Calculated properties

| Compound | Space group | Case | Theory | Remark | Result | experiment |
|---|---|---|---|---|---|---|
| F₄Ge | - | ultrathin sheet | PBE0 | - | conduction band minimum below the vacuum level 5.58 eV | - |
| LiSc | P4mm, no. 99 | - | PBE | doubtful: it includes the strain energy of another functional's geometry | energy relative to the P4/nmm ordering with 17% unlike pairs 47.45 meV per atom | - |
| HfN₂Zr | P6̄m2, no. 187 | (0001) plane strained biaxially by +0.8% | PBE | - | average volume per atom 12.1 Å³/atom | - |
| KMgN₂Y | P4̄m2, no. 115 | pressure: 4 GPa | LDA | doubtful | mh* (harmonic average over directions) 2.314 m0 | - |
| FFeO₃Sr₂ | P4/nmm, no. 129 | NSP calculation | PBEsol | - | energy difference E − E(FM start) 550.2 meV per Fe atom | - |
| Hg₄S₂SeTe | P1, no. 1 | Cm configuration, 54% heteroatomic pairs | PET-OMat-S (machine-learned potential) | - | energy relative to the Cm ordering with 46% unlike pairs -7.415 meV per atom | - |
| SnSSe | P2/m | +3% uniaxial strain along [001] | PBE+D3 | - | min. optical phonon freq. at Γ (imag. as negative) 63.83 cm^-1 | - |
| AgIn₂LiSe₄ | I4̄, no. 82 | - | r²SCAN | - | calculated bandgap energy 1.25 eV | - |
| Al4TeSe2S | - | sheet, +4% uniaxial strain in its plane, at right angles to a shortest lattice vector, other dimensions held | PBEsol | without LO-TO splitting | top zone-centre optical mode 447 cm^-1 | - |
| BaO₆SrZr₂ | Pmm2, no. 25 | uniaxial [001] strain of -1.2% | LDA | doubtful: the cell's symmetry or starting geometry may have kept it from a lower structure | average nearest-neighbor distance ⟨dNN⟩ 2.222 Å; minimum first-shell distance around Zr 2.043 Å; longest Zr–neighbour distance in the first coordination sphere 2.090 Å; mean strain normal to the load axis 0.266 % | - |
| CoGe₂Ni | Pmn2₁, no. 31 | sheared by +4.5% between the [001] and [010] axes | r²SCAN | - | density of electronic states g(E) within roughly 0.2 eV on either side of the Fermi level 0.325 states/eV per atom; elastic strain energy 10.85 meV per atom; shear stress τ 5.888 GPa | - |
| Al₂Cu | Cmcm, no. 63 | - | PBEsol | - | average volume per atom 14.3 Å³/atom | Al2Cu (I4/mcm): volume = 14.96 Å³/atom (diffraction) |
| AuLi₇O₄ | R3̄m, no. 166 | - | MACE-MPA-0 (machine-learned potential) | - | E_form -1.46 eV per atom | - |
| SSeSn₂ | Pmn2₁, no. 31 | (010) plane strained biaxially by -1% | rev-vdW-DF2 | - | lattice parameter a 4.069 Å; unit-cell edge length b 11.58 Å; c 4.371 Å; theoretical density 5.618 g/cc; average nearest-neighbor distance ⟨dNN⟩ 2.716 Å; minimum first-shell distance around Sn 2.641 Å | - |
| SiGeN2O | P21 | +2% biaxial strain in the (100) plane | PBEsol | - | elastic strain energy 6.931 meV per atom; avg. in-plane stress (+ = tension) 4.473 GPa | - |
| InS | P6̄m2, no. 187 | - | HSE06@PBE | - | calculated bandgap energy 1.46 eV | InS (Pnnm): band gap = 1.9 eV (single crystal, 300 K, optical measurements) |
| ω-Mo | - | - | PBE | doubtful: it includes the strain energy of another functional's geometry | energy relative to the body-centred cubic (bcc) structure 409.2 meV per atom | - |
| CuO₄Sn₃ | P4mm, no. 99 | - | PBE+D3(BJ) | - | net spin moment 0.10 μ_B/atom | - |
| MgO₈W₂Zn | P2, no. 3 | uniaxial [001] strain of +1.2% | PBEsol | - | elastic strain energy 0.947 meV per atom; axial stress under uniaxial loading (tensile positive) 2.512 GPa | - |
| Al₃GaO₆ | Cm, no. 8 | (010) plane strained biaxially by -4.5% | LDA | - | calculated bandgap energy 4.34 eV | Al3GaO6 (alloy, R-3c): band gap = 7.88 eV (film, XPS energy-loss onset) |
| Au₄GeMg | P6̄m2, no. 187 | - | PBE | - | average volume per atom 18.3 Å³/atom | - |
| BGa₂P₃ | Imm2, no. 44 | - | PBEsol | - | mh* (harmonic average over directions) 0.240 m0 | - |
| SnGeSiO6 | P2 | - | SevenNet-0 (machine-learned potential) | without LO-TO splitting | top zone-centre optical mode 1063 cm^-1 | - |
| In2PAs | Pca21 | - | PET-MAD-S 1.6 (machine-learned potential) | - | VRH shear modulus G 32.39 GPa; E_Hill 82.16 GPa; isotropic Poisson ratio (VRH) 0.268; calculated Vickers hardness (empirical relation) 4.890 GPa; isotropic aggregate VP 4.274 km/s; transverse elastic wave velocity in the polycrystal 2.405 km/s | - |
| Ge₂STe | Cm, no. 8 | - | GW (G₀W₀@PBE) | - | calculated bandgap energy 0.77 eV | - |
| CsGaOS | Pmm2, no. 25 | - | PBE | - | min. optical phonon freq. at Γ (imag. as negative) 37.83 cm^-1 | - |
| α-quartz-type AsGaO₄ | - | - | HSE06@PBE | - | calculated bandgap energy 4.91 eV | - |
| SSe₃W₂ | P2₁/m, no. 11 | - | r2SCAN+rVV10 | - | E_form -0.69 eV per atom | - |
| GeNa₂Zn | Cmcm, no. 63 | - | LDA | doubtful | density of electronic states g(E) within roughly 0.2 eV on either side of the Fermi level 0.088 states/eV per atom | - |
| Ca3Mg3Gd2 | R-3m | +2.4% biaxial strain in the (0001) plane | PET-OMat-S (machine-learned potential) | - | average volume per atom 33.6 Å³/atom | - |
| AgCuSe | Cmcm | at 20 GPa | PBEsol | - | theoretical density 9.832 g/cc; average nearest-neighbor distance ⟨dNN⟩ 2.537 Å; minimum first-shell distance around Cu 2.450 Å; longest Cu–neighbour distance in the first coordination sphere 2.451 Å; volumetric change -26.72 % | AgCuSe (eucairite) at ambient pressure: density = 7.7 g/cm³ |
| Sc2Ni2N3Cl3 | P-6m2 | - | PW91 | - | max. atomic spin moment ms 0.961 μ_B | - |